Calculated properties

## La2NiS4 (I4/mmm), -1% uniaxial strain along [001]
MACE-MPA-0 (machine-learned potential) results
average volume per atom: 22.6 Å^3/atom

## epsilon-TaN (P-62m), biaxial ε∥ = +3%, (0001) plane
PET-OMAD-S (machine-learned potential) results
average volume per atom: 11.8 Å^3/atom
lab value: unstrained TaN (P-62m): volume = 11.34 Å³/atom (diffraction)

## monoclinic NiPdCo2Fe2 (Cm)
LDA results
max. atomic spin moment ms: 2.606 Bohr magnetons

## tetragonal TiPbO3 (P4mm)
AM05 results
average volume per atom: 12.5 Å^3/atom
lab value: volume = 12.63 Å³/atom (diffraction)

## ScInTe3, 2D sheet
HSEsol results
remark: doubtful
conduction band minimum below the vacuum level: 4.72 eV

## tetragonal SnGeSi14 (P-42m), +1.5% strain applied along the [001] axis
GGA-PBEsol results
E_strain: 1.637 meV atom⁻¹
tension-positive uniaxial stress: 1.702 GPa

## tetragonal PbS (I4/mmm)
r2SCAN+rVV10 results
mass density: 7.557 g cm⁻³
nearest-neighbor distance averaged over all atoms: 2.970 Å
lattice parameter a: 4.200 Å
c-axis length: 5.961 Å
minimum nearest-neighbour distance for Pb: 2.970 Å
lab value: PbS (Fm-3m): density = 7.5 g/cm³ (300 K)

## tetragonal PbMgCa2Ge2 (I-4)
GGA-PBE results
mass density: 4.369 g cm⁻³
nearest-neighbor distance averaged over all atoms: 3.011 Å
lattice parameter a: 7.035 Å
c-axis length: 14.04 Å

## Heusler SnMnNi2, biaxial ε∥ = +1.6%, (111) plane
MACE-MPA-0 (machine-learned potential) results
average volume per atom: 14.3 Å^3/atom
lab value: unstrained SnMnNi2 (Fm-3m): volume = 13.91 Å³/atom (diffraction)

## InGaNAs (R3m), -1% uniaxial strain along [0001]
GGA-PBE results
lattice parameter a: 3.821 Å
c-axis length: 18.58 Å
mass density: 5.800 g cm⁻³
nearest-neighbor distance averaged over all atoms: 2.154 Å
smallest first-neighbour distance of gallium: 1.958 Å
largest Ga–ligand distance in the first coordination shell: 1.958 Å

## orthorhombic Ti2ZrPb3O9 (Pmm2), biaxial ε∥ = +2%, (001) plane
GGA-PBE results
remark: doubtful
electron effective mass m*: 1.22 m₀

## orthorhombic TaTiSiGe (Pmm2), -1% strain applied along the [010] axis
r²SCAN results
density of states within about 0.2 eV of the Fermi energy: 0.459 states/eV per atom
E_strain: 0.373 meV atom⁻¹
tension-positive uniaxial stress: -0.868 GPa

## rock-salt NaH, biaxial ε∥ = +1%, (001) plane
GGA-PBE results
E_strain: 0.395 meV atom⁻¹
mean in-plane stress (negative in compression): 0.473 GPa

## ScSbSe2Te (R3m)
LDA results
single-crystal elastic constant C13: 19.44 GPa
single-crystal elastic constant C33: 54.10 GPa
single-crystal elastic constant C44: 19.89 GPa

## tetragonal CdCs2F2Cl2 (P4/mmm)
PET-MAD-S 1.6+D3(BJ) (machine-learned potential) results
single-crystal elastic constant C44: 0.46 GPa
Poisson's ratio from the Hill-averaged bulk and shear moduli: 0.373

## anatase TiO2 (I41/amd), -2.25% uniaxial strain along [001]
GGA-PBE results
lattice parameter a: 3.828 Å
c-axis length: 9.493 Å
mass density: 3.813 g cm⁻³
nearest-neighbor distance averaged over all atoms: 1.953 Å
smallest first-neighbour distance of titanium: 1.953 Å
largest Ti–ligand distance in the first coordination shell: 1.987 Å
lab value: unstrained TiO2 (anatase, I41/amd): a = 3.79, c = 9.51 Å, density = 3.895 g/cm³ (X-ray)

## Y2TaNbO8 (P-4m2), -1.5% biaxial strain in the (100) plane
GGA-PBEsol results
c-axis length: 10.80 Å
mass density: 5.626 g cm⁻³
nearest-neighbor distance averaged over all atoms: 1.996 Å
smallest first-neighbour distance of oxygen: 1.940 Å
largest O–ligand distance in the first coordination shell: 2.139 Å
strain along the (100) plane normal: 0.997 %

## tetragonal PtCoFe (I4mm)
GGA-PBE results
formation energy: -0.08 eV/atom

## rhombohedral CoAgOS (R3m)
GGA-PBE results
mass density: 6.728 g cm⁻³
nearest-neighbor distance averaged over all atoms: 2.208 Å
lattice parameter a: 3.103 Å
c-axis length: 19.08 Å
average of the 6 shortest interatomic distances from the Co site: 2.111 Å

## B20 CoGe
HSE03 results
calculated band-gap energy: 0.00 eV
lab value: band gap = 0 eV (metallic, no gap)

## orthorhombic MnFeNaO4 (Imma)
GGA-PBE results
net spin moment: 0.26 Bohr magnetons per atom

## monoclinic Ta3Ge2Si4 (C2), +2% strain applied along the [100] axis
r²SCAN results
average volume per atom: 15.2 Å^3/atom

## W4FeNiB4 (C2/m)
GGA-PBEsol results
formation energy: -0.49 eV/atom

## tetragonal RbN2 (I4/mmm)
PBEsol+D3(BJ) results
density of states within about 0.2 eV of the Fermi energy: 0.598 states/eV per atom
average electron speed at the Fermi level: 3.621 10⁵ m/s